Calculated properties

1. VF$_2$ (vanadium difluoride) (space group P4$_2$/mnm): PET-OMat-S (machine-learned potential) (remark: without LO-TO splitting) maximum zone-center phonon frequency (no LO-TO splitting) 477 cm-1
2. HfSiC$_2$ (space group P3m1): PET-OMat-S (machine-learned potential) (remark: without LO-TO splitting) maximum zone-center phonon frequency (no LO-TO splitting) 809 cm-1
3. ScCuTe$_2$ (space group P3m1), under uniaxial strain of +2% in the [11$\bar{2}$0] direction, other dimensions fixed: DFT-PBE (remark: without LO-TO splitting) maximum zone-center phonon frequency (no LO-TO splitting) 212 cm-1
4. petedunnite (CaZnSi2O6) (space group C2/c): DFT-PBEsol (remark: without LO-TO splitting) maximum zone-center phonon frequency (no LO-TO splitting) 1023 cm-1
5. Cs$_2$HfVBr$_6$ (space group P$\bar{3}$m1): RPBE (remark: doubtful; without LO-TO splitting) maximum zone-center phonon frequency (no LO-TO splitting) 177 cm-1
6. SbBiSe2Te (space group R3m): PET-OMAD-S+D3(BJ) (machine-learned potential) (remark: without LO-TO splitting) maximum zone-center phonon frequency (no LO-TO splitting) 196 cm-1; vs experiment: highest zone-centre phonon = 186.6 cm⁻¹ (5 K, polarised Raman scattering)
7. CaPb$_3$ (space group Pm$\bar{3}$m): vdW-DF-cx (remark: without LO-TO splitting) maximum zone-center phonon frequency (no LO-TO splitting) 154 cm-1
8. LiSbSe$_2$, 2D slab, ε$_{biax}$ = +1% in plane: MACE-MPA-0+D3(BJ) (machine-learned potential) (remark: without LO-TO splitting) maximum zone-center phonon frequency (no LO-TO splitting) 255 cm-1
9. ordered In$_{0.5}$Ga$_{0.25}$Al$_{0.25}$Sb (space group Pmm2): DFT (LDA) (remark: without LO-TO splitting) maximum zone-center phonon frequency (no LO-TO splitting) 307 cm-1
10. rock-salt silver(I) chloride: DFT-r2SCAN (remark: without LO-TO splitting) maximum zone-center phonon frequency (no LO-TO splitting) 116 cm-1; vs experiment: highest zone-centre phonon = 105 cm⁻¹ (290 K, far-infrared reflection)
11. RuCo$_2$PtAl$_4$ (space group Cmmm): SevenNet-0 (machine-learned potential) (remark: without LO-TO splitting) maximum zone-center phonon frequency (no LO-TO splitting) 376 cm-1
12. InBNP (space group P$\bar{6}$m2): r2SCAN+rVV10 (remark: without LO-TO splitting) maximum zone-center phonon frequency (no LO-TO splitting) 743 cm-1